DFT results

When Co5 Ir1 Nb2 (space group I4/mmm, #139) is calculated with DFT-HSE06, the cell volume per atom is 12.2 Å³ per atom.

When Nb4 Si3 Ta1 (space group I4/mcm, #140) is calculated with DFT-r2SCAN, the cell volume per atom is 16.0 Å³ per atom.

We ran BEEF-vdW on Ta2IrAl3 (space group P63/mmc) and found that its cell volume per atom is 15.5 Å³ per atom.

We ran SevenNet-l3i5 (machine-learned potential) on CaLaAlS4 (space group P21/m) and found that its cell volume per atom is 23.8 Å³ per atom.

We ran DFT-r2SCAN on Bi1 Ru1 Sb1 (space group P21/c, #14) and found that its cell volume per atom is 22.8 Å³ per atom.

We ran DFT-r2SCAN on Au1 In1 Sb1 (space group P3m1, #156) and found that its cell volume per atom is 24.7 Å³ per atom.

We ran DFT-r2SCAN on O1 Zn1 Zr2 (space group Cmcm, #63) and found that its cell volume per atom is 15.4 Å³ per atom.

We ran PET-OMat-S (machine-learned potential) on Br12 Mo1 Rb2 W1 (space group R-3m, #166) and found that its cell volume per atom is 36.3 Å³ per atom.

We ran SevenNet-0+D3(BJ) (machine-learned potential) on Cu2 O4 Si1 Zn1 (space group C2/m, #12) and found that its cell volume per atom is 10.5 Å³ per atom.

When Ge2 Mg2 P3 Sb1 (space group C2, #5) is calculated with DFT-HSE06, the cell volume per atom is 23.9 Å³ per atom.

We ran DFT-HSE06 on titanium(IV) oxide-II (space group Pbcn, #60) and found that its cell volume per atom is 10.1 Å³ per atom. Experimentally, TiO2 (P42/mnm) has a volume of 10.38 Å³/atom (diffraction).

We ran PET-MAD-S 1.6 (machine-learned potential) on As3 Cs1 Rb1 (space group Fmmm, #69) and found that its cell volume per atom is 38.1 Å³ per atom.